DFT results

1. ordered ZrPCl<sub>0.5</sub>Br<sub>0.5</sub>, atomically thin sheet: PBEsol (remark: without LO-TO splitting) ω<sub>max</sub>(Γ) 395 cm-1
2. PbSi<sub>2</sub>N<sub>4</sub> (#11): GFN1-xTB (tight binding) (remark: without LO-TO splitting) ω<sub>max</sub>(Γ) 930 cm-1
3. zinc-blende InP (F-43m), +2% biaxial strain in the (001) plane: PBEsol (remark: without LO-TO splitting) ω<sub>max</sub>(Γ) 293 cm-1; vs experiment: InP (F-43m): highest zone-centre phonon = 304 cm⁻¹ (at room temperature, by Raman scattering, on a single crystal)
4. α-lithium aluminate, +2.4% uniaxial deformation along [1-100]: PBE (remark: without LO-TO splitting) ω<sub>max</sub>(Γ) 693 cm-1
5. ordered Hf<sub>0.5</sub>Zr<sub>0.5</sub>N (#123): PBEsol (remark: without LO-TO splitting) ω<sub>max</sub>(Γ) 526 cm-1
6. Ge<sub>11</sub>Sn (#156): SevenNet-0 (machine-learned potential) (remark: without LO-TO splitting) ω<sub>max</sub>(Γ) 205 cm-1
7. enargite-type copper thiophosphate, shear strain of +4.5% between the [100] and [001] directions: PBEsol (remark: without LO-TO splitting) ω<sub>max</sub>(Γ) 490 cm-1; vs experiment: unstrained Cu3PS4 (Pmn21): highest zone-centre phonon = 539 cm⁻¹ (298 K, A' mode, IR and Raman)
8. InSc3O6 (R3): SevenNet-0 (machine-learned potential) (remark: without LO-TO splitting) ω<sub>max</sub>(Γ) 612 cm-1